Crystal  Symmetry  System  Functional  Remark  Result  lab value
GeSc<sub>2</sub>Se<sub>2</sub>Te<sub>2</sub>  I-4m2  (001) plane strained biaxially by -0.8%  DFT-PBE  -  E(ε) − E(0) 1.851 meV per atom; average in-plane stress (tensile positive) -1.213 GPa  -
InAlNSb  Pm  +0.8% biaxial strain in the (001) plane  PBE+D3(BJ)  -  volume per atom 20.0 Å³ per atom  -
PtNi<sub>3</sub>Al<sub>4</sub>  R3  -  DFT-PBE  doubtful: it includes the strain energy of another functional's geometry  formation energy -0.72 eV per atom  -
MoWRu<sub>4</sub>Co<sub>2</sub>  P-6m2  (0001) plane strained biaxially by -1%  PET-OMat-S (machine-learned potential)  -  volume per atom 13.5 Å³ per atom  -
wurtzite GaP  -  -  LAK  -  elastic constant C<sub>13</sub> 33.66 GPa; elastic constant C<sub>33</sub> 240.8 GPa; elastic constant C<sub>44</sub> 56.43 GPa; VRH Poisson's ratio 0.214; empirical-model Hv 10.35 GPa; polycrystalline P-wave velocity 6.878 km s⁻¹  GaP (F-43m): Poisson's ratio 0.31 (single crystal), Knoop hardness 9.45 GPa (25 g load, varies by ±1550 MPa with indenter orientation), longitudinal speed of sound 6.32 km/s (298 K)
BaSrZrTiO<sub>6</sub>  Pmm2  (001) plane strained biaxially by +1.5%  rigid-ion Morse (force field)  doubtful  E(ε) − E(0) 6.533 meV per atom; average in-plane stress (tensile positive) 4.962 GPa  -
Sb<sub>2</sub>Se<sub>3</sub>  -  two-dimensional crystal, under an in-plane biaxial strain of -1%  DFT-PBE  -  calculated energy gap 0.80 eV  -
Cd<sub>2</sub>HgZnTe<sub>4</sub>  P3m1  -  SevenNet-0 (machine-learned potential)  -  compression modulus 35 GPa  -
MnZnO<sub>2</sub>  P-6m2  -  DFT-PBEsol  not the ground state  magnetization M 1.23 μ_B/atom  -
Heusler Co<sub>2</sub>VSi  -  at the lattice parameters of Co<sub>2</sub>FeSi  RPBE  without LO-TO splitting  highest phonon wavenumber at q = 0 (without LO–TO splitting) 314 cm-1  -
tetragonal Mo<sub>5</sub>Si<sub>3</sub>  I4/mcm  -  DFT-r2SCAN  -  average DOS within approximately ±0.4 eV of the Fermi level 0.577 states/eV per atom  -
Se  P3121  -  PBE+D4  -  volume per atom 24.3 Å³ per atom  volume 26.10 Å³/atom (diffraction)
SnO  Pmn21  -  PBE+D3(BJ)  doubtful  cell parameter a 3.358 Å; cell length b 5.724 Å; c 3.858 Å  -
Mo<sub>2</sub>SSe<sub>3</sub>  P3m1  -  PET-MAD-S 1.6 (machine-learned potential)  doubtful: it includes the strain energy of another functional's geometry  formation energy -0.79 eV per atom  -
Nb<sub>4</sub>VC<sub>5</sub>  R-3m  (11-20) plane strained biaxially by +1%  DFT-PBEsol  -  average DOS within approximately ±0.2 eV of the Fermi level 0.428 states/eV per atom; E(ε) − E(0) 4.116 meV per atom; average in-plane stress (tensile positive) 6.163 GPa  -
SiC  Pmma  -  DFT-PBEsol  -  average DOS within approximately ±0.2 eV of the Fermi level 0.188 states/eV per atom  -
Ag<sub>5</sub>PdSn<sub>2</sub>  Pmm2  -  rSCAN  doubtful: it includes the strain energy of another functional's geometry  formation energy -0.08 eV per atom  -
orthorhombic Bi<sub>2</sub>Se<sub>3</sub>  Pnma  -  GFN1-xTB (tight binding)  -  volume per atom 25.2 Å³ per atom  volume 28.11 Å³/atom (diffraction)
WTe2  -  sheet  DFT-PBE  -  valence band maximum below the vacuum level 4.70 eV  -
Sn<sub>2</sub>GeTe<sub>3</sub>  P-3m1  sheared by +5.4% between the [1-100] and [11-20] axes  CHGNet 0.3.0 (machine-learned potential)  -  E(ε) − E(0) 0.736 meV per atom; stress in shear 0.125 GPa  -
Co  Im-3m  -  DFT-PBE  -  volume per atom 11.1 Å³ per atom  Co (Fm-3m): volume 11.13 Å³/atom (291 K, diffraction)
ZnSnO2  Imma  -  DFT-PBE  -  crystallographic density D<sub>x</sub> 4.749 g/cm³; ⟨d<sub>NN</sub>⟩ 2.077 Å; cell parameter a 5.534 Å; cell length b 5.595 Å; c 9.762 Å; mean distance d<sub>avg</sub> of the 4 nearest atoms from the Zn site 2.019 Å  -
Al<sub>3</sub>P<sub>2</sub>As  P3m1  -  revPBE  -  CBM effective mass 0.33 m0  -
SiSn  P6<sub>3</sub>/mmc  -  rSCAN  -  ⟨v<sub>F</sub>⟩ 10.92 10⁵ m/s  -